Simulation summary

CaLaBiTe (space group R3m); HSE06; calculated lowest direct bandgap: 1.38 eV; calculated SOC-corrected band gap: 0.14 eV; calculated minimum direct band gap with spin-orbit coupling: 0.97 eV
triclinic KAsO3 (space group P-1); r²SCAN; electron band mass: 0.64 m_e
tetragonal SrPd2AsP (space group I4mm); r²SCAN; dip position in the reflection spectrum: 490 nm; dip reflectance: 38 %
tetragonal HfGeVO6 (space group P4_2nm); r²SCAN+U; energy separation to the next valence band of the same spin: 0.32 eV
La4MgIn2 (space group R-3m); r²SCAN; mean La Bader volume: 30.9 Å^3; mean Mg Bader volume: 20.8 Å^3; mean In Bader volume: 45.0 Å^3
ferberite (FeWO4) (space group P2/c); r²SCAN+U; band-gap shift per unit pressure: -25.3 meV/GPa; calculated hydrostatic deformation potential of the gap (dE_g/dlnV): 3.97 eV; calculated hydrostatic deformation potential of the lowest direct gap (dE/d ln V): 3.82 eV; log-log slope of magnetic moment versus volume: 0.08; incompressibility K: 157 GPa [measured: bulk modulus 136 GPa (powder, high-pressure XRD to 20 GPa)]
monoclinic Na3Fe2SnO6 (space group C2); HSE06; calculated lowest direct bandgap: 1.90 eV; calculated SOC-corrected band gap: 1.90 eV
orthorhombic Na2AgPbF8 (space group Cmmm); r²SCAN; principal EFG component Vzz at the Na site: -0.47 ×10²¹ V/m²; asymmetry parameter η of the Na EFG tensor: 0.08; Na quadrupolar coupling magnitude: 1.19 MHz; highest NQR transition frequency for Na: 0.593 MHz; principal EFG component Vzz at the Ag site: 10.6 ×10²¹ V/m²; asymmetry parameter η of the Ag EFG tensor: 0.38
monoclinic NiGa2GeO6 (space group C2/c); r²SCAN+U; mh* (∥ b): 3.7 m_e; hole effective mass along a direction 15° from [10−1]: 7.7 m_e; hole effective mass along a direction 17° from [101]: 22 m_e
orthorhombic Rb2Ni2PtS4 (space group Fmmm); r²SCAN; Ni quadrupolar coupling magnitude: 50.3 MHz; highest NQR transition frequency for Ni: 25.7 MHz; principal EFG component Vzz at the S site: 3.53 ×10²¹ V/m²; asymmetry parameter η of the S EFG tensor: 0.74; S quadrupolar coupling magnitude: 5.93 MHz; highest NQR transition frequency for S: 3.22 MHz
monoclinic Rb6Au2I3Cl (space group C2/m); r²SCAN+rVV10; mean Rb Bader volume: 29.9 Å^3; mean Au Bader volume: 53.4 Å^3; mean I Bader volume: 62.2 Å^3; mean Cl Bader volume: 42.5 Å^3
monoclinic Ba3Fe2O8 (space group C2/m); HSE06; largest unsigned sphere-projected magnetic moment among iron sites: 2.30 Bohr magnetons; largest unsigned sphere-projected magnetic moment among oxygen sites: 0.11 Bohr magnetons